## chalcopyrite MgSiP₂ (I4̄2d, no. 122), -1.5% [110] uniaxial strain
QSGW results
calculated smallest valence-to-conduction band gap at the same k-point: 2.317 eV
measured: unstrained MgSiP2 (chalcopyrite, I-42d): band gap = 2.34 eV (UV-vis-NIR transmittance)

## Cr7Si (Pm-3)
r2SCAN results
heat of formation: 0.15 eV per atom

## VMo5 (Cmmm)
HSE06 results
incompressibility: 276 GPa

## chalcopyrite AgGaS2 (I-42d), +1.6% biaxial strain in the (100) plane
HSE06 results
calculated energy band gap: 2.23 eV
measured: unstrained AgGaS2 (I-42d): band gap = 2.73 eV (direct)

## MgMoO₄ (I4₁/a, no. 88)
HSE06 results
electron band mass: 1.19 m_0

## Pt₂Ni₃Pb₄ (P3m1, no. 156), biaxial ε_∥ = -2.25%, (0001) plane
PBEsol results
density of states within about 0.2 eV of the Fermi energy: 0.524 states/eV per atom
E_strain: 13.21 meV per atom
mean biaxial stress (tension positive): -5.095 GPa

## ordered TaSnS₃.₅Se₀.₅ (P3m1, no. 156), pressurized to 1 GPa
r²SCAN+D3(BJ) results
lattice parameter a: 3.518 Å
cell length c: 23.43 Å
crystal density: 5.968 g/cm^3
average nearest-neighbour interatomic distance: 2.518 Å
minimum first-shell distance around Ta: 2.482 Å
d_max from Ta to its first coordination shell: 2.602 Å

## C₂₀H₁₈ (C2, no. 5)
r²SCAN+D3(BJ) results
calculated energy band gap: 3.10 eV

## AgAu₂CuIn₂ (P3m1, no. 156)
HSE06 results
calculated energy band gap: 0.00 eV

## BaMoF₆ (R3̄, no. 148), under +2.25% shear between [112̄0] and [0001]
PET-OMat-S (machine-learned potential) results
E_strain: 1.059 meV per atom
stress in shear: 0.655 GPa

## LiCuZnHfS4 (P222)
r2SCAN results
V/N: 20.4 Å³/atom

## InNbO4 (P2/c), +1.5% uniaxial strain along [010]
PBEsol results
absorption edge at α = 10 μm⁻¹: 3.704 eV
reflectivity R(λ = 589 nm): 18.38 %
refractive index at a wavelength of 589 nm: 2.501
extinction coefficient κ (λ = 589 nm): 0.000
refractive index at a wavelength of 193 nm: 1.824
extinction coefficient κ (λ = 193 nm): 1.254

## BeZrIrAl (P4₂/mmc, no. 131)
PET-OMat-S (machine-learned potential) results
energy relative to the F4̄3m ordering: 126.5 meV per atom

## MoAu₃ (Pmmn, no. 59)
SevenNet-0 (machine-learned potential) results
remark: doubtful: it relaxed to a cell whose proportions differ from the given one's by over 8%; without LO-TO splitting
highest-frequency Γ mode without LO–TO splitting: 177 cm-1

## CaCu₄In (F4̄3m, no. 216), +3% (110) biaxial strain, out-of-plane dimension fixed
r2SCAN results
remark: doubtful: the cell may not be fully relaxed
average nearest-neighbour interatomic distance: 2.699 Å
minimum first-shell distance around In: 2.983 Å
d_max from In to its first coordination shell: 3.189 Å

## Ga₂TaSbO₈ (Cmmm, no. 65)
r2SCAN results
heat of formation: -2.24 eV per atom